With HSE06, we obtain for the (10-10) surface of SrPtIn in P-62m (19.7 Å film) a mean density of states in a window of roughly ±0.2 eV centred on EF of 0.453 states/eV per atom.

Calculations on the neutral V_Hf defect in hexagonal Hf2Fe3Sn intermetallic in P63/mmc (36-atom host supercell) with r²SCAN (remark: doubtful) yield a total spin magnetic moment of the cell of 30.02 μ_B.

With SG4, we obtain for a neutral S vacancy (site 6 of 6) in Mo3SnS6Se2 in P3m1 (36-atom cell, from the pure elements) (remark: doubtful: it includes the strain energy of another functional's geometry) a defect formation energy of 3.35 eV.

Calculations on the neutral Mg_In defect in tetragonal SrMg2InGe (strontium magnesium indium germanide) in I4mm (25-atom host supercell) with r²SCAN yield an average outward displacement of the defect's nearest neighbors of 0.008 Å and a maximum change in position of a host atom of 0.088 Å.

With PBEsol, we obtain for monoclinic Na6H2Cl3F in Cm (remark: doubtful) a hole effective mass mh* harmonically averaged over directions of 2.236 mₑ.

Calculations on cubic BaYB12 (barium yttrium boride) in Fm-3m with r2SCAN+SOC yield a mean density of states in a window of roughly ±0.4 eV centred on EF of 0.070 states/eV per atom.

Calculations on the Cr_Cu defect in 3R-copper(I) gallium oxide (25% Cr substitution) with mBJ yield a calculated largest energy gap near the Fermi level of 0.306 eV and a calculated HOMO-LUMO gap of 0.187 eV. In experiments on undoped CuGaO2 (R-3m), the band gap is 2.55 eV (powder, optical absorption).

With PBEsol+D3(BJ), we obtain for a (11-20) slab of hexagonal LiBeAs (lithium beryllium arsenide) in P63mc (thickness t = 3.8 Å) an ionization energy of 3.66 eV.